As measured, AuSn (P63/mmc) has a = 4.32 Å (NiAs type).
Task: estimate the RPBE result for δ-AuSn (P63/mmc).
Answer: a-axis length 4.4598 Å and c 5.7232 Å

Q: What does DFT (LDA) give for a rutile (TiO2)_16 cell with Mg occupying 1 of the Ti sites and 1 of the interstitial sites (lowest arrangement found, stress-free, space group Cm, the ideal rutile cell's axes a ≤ b) (remark: not checked against measurements; the rutile cell can't hold a distortion that may lower it)?
A: The cell length a is 4.571 Å, the b-axis lattice constant is 4.667 Å, the c is 2.916 Å, the V_cell/Z is 31.10 Å3 and the largest cell-angle deviation Δθ_max from 90° is 0.9 °.

Q: What does DFT-PBEsol give for perovskite SrTiO3 with 3 Ba for Sr in 4 formula units (lowest arrangement found, (110) film at -2% biaxial strain, space group Pmm2, pseudocubic axes a ≤ b) (remark: not checked against measurements; for one orientation of the dopants)?
A: The cell length a is 3.954 Å, the b-axis lattice constant is 3.954 Å, the c is 3.886 Å, the V_cell/Z is 60.73 Å3, the mean interoctahedral B–X–B bond angle is 173.7 ° and the largest cell-angle deviation Δθ_max from 90° is 1.9 °.

Task: estimate the DFT (r2SCAN) result for Zn/Ti co-doped zinc-blende AlN (4.17% Zn and 4.17% Ti, as fractions of cation sites) (stress-free, one quasi-random Al44Zn2Ti2N48 cell) (remark: not checked against measurements).
Answer: a-axis lattice parameter 4.389 Å

Q: What does DFT-PBEsol give for the Ruddlesden-Popper phase Sr3Ti2O7 ((001) film at -1% biaxial strain, space group I4/mmm, the ideal Ruddlesden-Popper cell's axes a ≤ b) (remark: not checked against measurements)?
A: The cell length a is 3.847 Å, the b-axis lattice constant is 3.847 Å, the c is 20.359 Å, the V_cell/Z is 150.69 Å3 and the mean interoctahedral B–X–B bond angle is 178.6 °.

Q: What does hybrid DFT (HSE06) give for wurtzite GaN doped with Mg on 6.25% of cation sites and charge-compensated by vacancies on 2.08% of the N sites (stress-free, one quasi-random Ga45Mg3N47 cell) (remark: not checked against measurements)?
A: The a-axis lattice parameter is 3.205 Å and the lattice parameter c is 5.191 Å.

As measured, Ti3AlC2 (P63/mmc) has a = 3.08 Å (powder XRD).
Task: estimate the DFT-PBEsol result for titanium aluminum carbide 312 (P63/mmc).
Answer: a-axis length 3.0506 Å and c 18.5007 Å

Task: estimate the r2SCAN+rVV10 result for yttrium-doped HfO2 in the polar Pca2_1 phase, Y on 6.25% of cation sites with compensating V_O on 1.56% of O sites ((001) film at -2% biaxial strain, one quasi-random Hf30Y2O63 cell) (remark: not checked against measurements).
Answer: a-axis lattice parameter 5.140 Å, b lattice parameter 4.934 Å and lattice parameter c 5.141 Å

Q: What does DFT-PBEsol give for layered hexagonal (held flat) GaN with Yb on 8.33% of the cation sites (stress-free, one quasi-random Ga44Yb4N48 cell) (remark: not checked against measurements)?
A: The a-axis lattice parameter is 3.364 Å and the lattice parameter c is 4.698 Å.

Q: What does DFT-PBEsol give for wurtzite Al0.83Sc0.17N with Gd on 16.7% of the cation sites (stress-free, one quasi-random Al32Sc8Gd8N48 cell) (remark: not checked against measurements)?
A: The a-axis lattice parameter is 3.315 Å and the lattice parameter c is 5.097 Å.

Q: What does DFT-PBEsol give for wurtzite Al0.75Sc0.25N alloyed with Y at 8.33% of the cation sites ((0001) film at +1% biaxial strain, one quasi-random Al32Sc12Y4N48 cell) (remark: not checked against measurements)?
A: The a-axis lattice parameter is 3.323 Å and the lattice parameter c is 4.948 Å.

Task: estimate the DFT (LDA) result for AlN, layered hexagonal, buckling suppressed by constraint, cation-site dopants Zn (25%) and V (12.5%) (stress-free, one quasi-random Al30Zn12V6N48 cell) (remark: not checked against measurements).
Answer: a-axis lattice parameter 3.290 Å and lattice parameter c 4.265 Å